Computed values

When Cd3Zn2S3Se2 (space group Cm) is calculated with HSE06@PBE, the calculated direct gap E_g,dir is 1.895 eV.

Measurements on MgB2 (P6/mmm) find a volume of 9.68 Å³/atom (diffraction). When AlB2-type magnesium diboride (space group P6/mmm, no. 191) is calculated with revPBE, the average volume per atom is 9.8 Å3/atom.

When hexagonal Al2BN3 (space group P63mc, no. 186) (at 8 GPa) is calculated with LDA, the calculated direct gap E_g,dir is 5.012 eV.

We ran PBEsol on orthorhombic ordered AlP0.25As0.75 (space group Amm2, no. 38) and found that its direction-averaged hole mass m_h (harmonic mean) is 0.255 m_e.

We ran MACE-MPA-0 (machine-learned potential) on Zr2Ti3N5 (space group R-3m) (+3% biaxial strain in the (0001) plane) and found that its average volume per atom is 11.0 Å3/atom.

We ran PBE+D3(BJ) on trigonal ordered InSe0.75S0.25 (space group P3m1, no. 156) (-2% biaxial strain in the (0001) plane) and found that its calculated direct gap E_g,dir is 0.790 eV.

We ran HSE06@PBE on trigonal Zn3S2Se (space group P3m1, no. 156) and found that its calculated direct gap E_g,dir is 2.670 eV.

When NbReS2Se2 (space group P-6m2) (-1% uniaxial strain along [1-100]) is calculated with SCAN, the density of states within about 0.2 eV of the Fermi energy is 0.654 states/eV per atom.

We ran PBEsol on orthorhombic Fe6Co5Ni (space group Cmmm, no. 65) (-1% biaxial strain in the (001) plane) and found that its density of states within about 0.4 eV of the Fermi energy is 0.946 states/eV per atom, its spin polarization around the Fermi energy is -65.77 %, its max. atomic spin moment m_s is 2.693 μB, its strain energy is 1.100 meV per atom and its average in-plane stress (tensile positive) is -1.544 GPa.

We ran r²SCAN on AuCu3-type ThSn3 (-3% biaxial strain in the (001) plane, other dimensions held) and found that its density of states within about 0.2 eV of the Fermi energy is 0.638 states/eV per atom, its mean Fermi velocity ⟨v_F⟩ is 6.261 10⁵ m/s, its strain energy is 25.97 meV per atom and its average in-plane stress (tensile positive) is -5.671 GPa.

We ran SevenNet-0 (machine-learned potential) on In2PAs (space group P3m1) and found that its lowest zone-center optical phonon frequency (negative if imaginary) is 37.27 cm⁻¹.

We ran PET-OMAD-S (machine-learned potential) on W4Ti (space group I4/m) and found that its G_Hill is 92.61 GPa, its VRH-averaged elastic modulus E is 247.1 GPa, its c11 is 365.2 GPa, its c12 is 185.6 GPa, its c13 is 188.6 GPa and its c33 is 377.7 GPa.

When orthorhombic HfTaTi2O8 (space group Pmmm, no. 47) (+0.5% biaxial strain in the (001) plane) is calculated with PBEsol, the calculated electronic band gap is 0.00 eV.

When an isolated sheet of ordered InTe0.5Se0.5 (+2.25% biaxial strain in its plane) is calculated with HSEsol (remark: doubtful: the step to a band edge, which was taken from another method's bands, may not hold here), the ionization energy is 5.89 eV.

When hexagonal Mg2PrCu9 (space group P63/mmc, no. 194) is calculated with r2SCAN+D3(BJ), the max. atomic spin moment m_s is 0.442 μB.

When Sn5Ge3O8 (space group Cm) (at 0.5 GPa) is calculated with HSE06@PBE (remark: doubtful: the cell's symmetry or starting geometry may have kept it from a lower structure), the calculated electronic band gap is 2.08 eV.

When tetragonal BaPbHf2O6 (space group P4/mmm, no. 123) (+4.5% shear strain between [110] and [001]) is calculated with LDA, the calculated direct gap E_g,dir is 3.379 eV.

We ran PBEsol on LiAlF4 (space group P-43m) and found that its ΔE_f is -3.26 eV per atom.

When orthorhombic BAl3As4 (space group Amm2, no. 38) (Amm2 order) is calculated with GFN1-xTB (tight binding), the average volume per atom is 19.5 Å3/atom.

When marcasite-type cobalt diantimonide is calculated with revPBE, the density of states within about 0.2 eV of the Fermi energy is 0.303 states/eV per atom.

When trigonal Hf2VO6 (space group P-3m1, no. 164) is calculated with HSE03, the magnetization M is 0.11 μB per atom.

Experiment gives BaMnSb2 (I4/mmm) at ambient pressure a volume of 31.22 Å³/atom (diffraction). When tetragonal BaMnSb2 (space group I4/mmm, no. 139) (at 0.5 GPa) is calculated with PET-OMat-S (machine-learned potential), the average volume per atom is 30.1 Å3/atom.

When cubic Ba3NBi (space group Pm-3m, no. 221) is calculated with WC, the calculated electronic band gap is 0.00 eV.

When Fe2W Laves phase is calculated with PBE (remark: doubtful), the magnetization M is 0.40 μB per atom.

We ran PBE0 on In2Al3BN6 (space group Cm) and found that its calculated electronic band gap is 3.47 eV.

We ran PBE on hexagonal hafnium disulphide (space group P63mc, no. 186) (remark: doubtful: it includes the strain energy of another functional's geometry) and found that its ΔE_f is -1.64 eV per atom.

We ran HSE06@PBE on an isolated sheet of ordered W0.25Mo0.75O3 (+2% biaxial strain in its plane) (remark: doubtful) and found that its EA is 6.37 eV.

We ran rev-vdW-DF2 on trigonal GeBi3SbTe7 (space group P3m1, no. 156) and found that its length of lattice vector a is 4.364 Å, its unit-cell parameter c is 23.96 Å, its volumetric mass density is 7.205 g/cm³, its average nearest-neighbor distance is 3.065 Å, its smallest first-neighbour distance of antimony is 3.027 Å and its d_max from Sb to its first coordination shell is 3.207 Å.

When GaAlSb2 (space group P3m1) (+1.5% uniaxial strain along [1-100], other dimensions held) is calculated with LDA (remark: doubtful: the gap is so narrow that the bands may be crossed or inverted), the calculated electronic band gap is 0.05 eV.

When BaSrIn2O5 (space group Cc) is calculated with SevenNet-0 (machine-learned potential), the bulk modulus is 96 GPa.

When CoNiGeSi (space group P4mm) is calculated with rSCAN (remark: doubtful), the density of states within about 0.2 eV of the Fermi energy is 0.463 states/eV per atom.

We ran PBE+D3 on cubic ordered Al0.75In0.25P (space group P-43m, no. 215) (-0.5% biaxial strain in the (001) plane) and found that its conduction-band effective mass is 0.48 m_e.